Calculated properties

AlSc3O6 (aluminum scandium oxide) in R3, No. 146 by DFT-PBEsol => lowest optical phonon at the zone centre (negative if imaginary) 215.1 cm⁻¹, mean electronic relative permittivity 4.526, long-wavelength refractive index (mean over directions) 2.127, birefringence (extraordinary less ordinary index) -0.073
LuRu3B2 in P6/mmm by DFT-r2SCAN => density of states within about 0.2 eV of the Fermi level 0.596 states/eV per atom, Drude plasma energy (mean over directions) 4.551 eV, Drude plasma energy (in the basal plane) 3.888 eV, Drude plasma energy (along c) 5.648 eV, resistivity times mean free path, ρλ (mean over directions) 10.96 10⁻¹⁶ Ω m², resistivity times mean free path, ρλ (in the basal plane) 12.92 10⁻¹⁶ Ω m²
Hf-Ru-Ni compound Hf3Ru2Ni in P4/mmm, No. 123 by optB88-vdW => density of states within about 0.2 eV of the Fermi level 0.699 states/eV per atom
ordered Cd0.5Zn0.5Se0.5Te0.5 in P3m1, No. 156, -1.5% biaxial strain in the (0001) plane by DFT (LDA) => energy relative to the unstrained cell 3.570 meV/atom, mean in-plane stress, positive in tension -1.389 GPa
Mg2Sc6N (magnesium scandium nitride) in Fm-3m, No. 225 by DFT-r2SCAN (remark: without LO-TO splitting) => top optical phonon 400 cm-1
SrCO3 in R3m, No. 160 by BEEF-vdW => calculated smallest direct gap 4.725 eV
In2AlBN4 in Amm2, No. 38 by DFT-HSE06 => calculated smallest direct gap 1.711 eV
Sc2YAl3N6 (scandium yttrium aluminum nitride) in P3m1, No. 156 by r2SCAN+rVV10 => mean electron mass 0.40 m_e
Mo-Pt-Cu compound MoPt2Cu in P4/mmm, No. 123 by HSE12s => elastic Debye temperature 367.6 K
ordered Mg0.25Cd0.5Zn0.25Se in Pm, No. 6, at 2 GPa by DD-RSH-CAM => calculated smallest direct gap 2.726 eV
NiWO4 in P2/c by r2SCAN+SOC (remark: not the ground state) => largest spin moment on one atom 1.678 μB, largest orbital moment on one atom, in size 0.089 μB; vs experiment: ordered moment = 2.25 μB (single crystal, for Ni, single-crystal neutron diffraction)
α-nitrogen (N), at 3 GPa by vdW-DF-cx (remark: doubtful: the result may have an error that comes from the set-up or the analysis) => lowest optical phonon at the zone centre (negative if imaginary) 84.09 cm⁻¹